Computed values

| compound | space group | system | theory | remark | result | measured |
|---|---|---|---|---|---|---|
| AlInO3 | R-3c | - | HSE03 | - | calculated smallest direct gap 3.272 eV | - |
| HfMnV | Imma | +1% uniaxial strain along [001] | DFT-PBE | - | longest distance from Hf to its first shell of neighbours 3.099 Å; mean transverse strain -0.356 % | - |
| F2OPbSn | Pmmn | - | SevenNet-0 (machine-learned potential) | - | energy of formation -1.88 eV per atom | - |
| indium monosulfide (InS) | Pm-3m | - | DFT (r2SCAN) | - | volume 20.6 Å³ per atom | InS (Pnnm): volume 23.29 Å³/atom (diffraction) |
| tristrontium tungstate (Sr3WO6) | R-3 | - | DFT (r2SCAN) | - | volume 16.1 Å³ per atom | - |
| AlGa2InO6 | Cm | +3% uniaxial strain along [010] | DFT-PBEsol | - | lattice constant a 12.25 Å; lattice constant b 3.188 Å; lattice constant c 5.907 Å; density 5.584 g/cm³; mean distance to the nearest neighbour 1.881 Å; shortest distance from O to its first shell of neighbours 1.830 Å | - |
| MnO3P | - | 2D form | DFT-PBE | not the ground state; doubtful | largest spin moment on one atom 4.242 μB | - |
| WTiO4 | I-4m2 | at 5 GPa | PET-MAD-S 1.6 (machine-learned potential) | - | volume 10.7 Å³ per atom | - |
| rutile (titanium dioxide) | - | +1% biaxial strain in the (001) plane, other dimensions held | revPBE | without LO-TO splitting | top optical phonon 733 cm⁻¹ | unstrained TiO2 (rutile, P42/mnm): highest zone-centre phonon 826 cm⁻¹ (single crystal, B2g mode) |
| ordered Si1.5Ge0.5C | P3m1 | at 1 GPa | rev-vdW-DF2 | - | density of states within about 0.4 eV of the Fermi level 0.241 states/eV per atom | - |
| BGa3P3Sb | Pmm2 | - | PET-OMAD-S (machine-learned potential) | - | volume 19.4 Å³ per atom | - |
| AuGeMn2 | P4/mmm | - | DFT-PBE | - | density of states within about 0.4 eV of the Fermi level 0.766 states/eV per atom; largest spin moment on one atom 3.553 μB | - |